With revPBE+D3, we obtain for KH in Fm-3m a computed minimum vertical gap between the valence and conduction bands of 3.65 eV. With PBE0, we obtain for alpha-SbO2 a computed minimum vertical gap between the valence and conduction bands of 4.08 eV. Measurements on SbO2 (Pna21) find a band gap of 3.26 eV (powder, UV-vis absorption at room temperature). With HSE06 with spin-orbit coupling, we obtain for CsBa2SnS4Cl in P21/c (on the r2SCAN+rVV10 structure) a computed minimum vertical gap between the valence and conduction bands of 3.73 eV. With DFT (PBE), we obtain for PbFCl-type SrClF a computed minimum vertical gap between the valence and conduction bands of 5.94 eV. Calculations on rhombohedral B4C in R-3m with r2SCANh yield a computed minimum vertical gap between the valence and conduction bands of 2.47 eV. Measurements on B4C (R-3m) find a band gap of 2.1 eV (rhombohedral, 298 K, listed as direct). Calculations on CsCl-type CsBr in Pm-3m with r2SCAN0 yield a computed minimum vertical gap between the valence and conduction bands of 6.77 eV. When it is measured, the band gap is 7.3 eV. With DD-r2SCANH with spin-orbit coupling, we obtain for orpiment (As2S3) (at the r2SCAN+rVV10 geometry) a computed minimum vertical gap between the valence and conduction bands of 3.20 eV. In the lab, As2S3 (phase not stated) shows a smallest direct gap of 2.9 eV (single crystal, optical absorption and reflectivity). With r2SCANh, we obtain for Ca2AlNbO6 in P21/c a computed minimum vertical gap between the valence and conduction bands of 4.98 eV. With PBE0, we obtain for IrSe2 in Pnma a computed minimum vertical gap between the valence and conduction bands of 1.84 eV. With G0W0@r2SCAN, we obtain for Li2ZnSnSe4 in Pc (on the r2SCAN structure) a computed minimum vertical gap between the valence and conduction bands of 3.11 eV. As measured, it has a band gap of 1.87 eV (monoclinic). Calculations on In4Te3 in Pnnm (at the r2SCAN+rVV10 geometry) with G0W0@r2SCAN, plus r2SCAN's shift by spin-orbit coupling yield a computed minimum vertical gap between the valence and conduction bands of 0.55 eV. In experiments on it, the band gap is 0.46 eV. Calculations on orthorhombic FeSe2 with PBE0 yield a computed minimum vertical gap between the valence and conduction bands of 3.21 eV.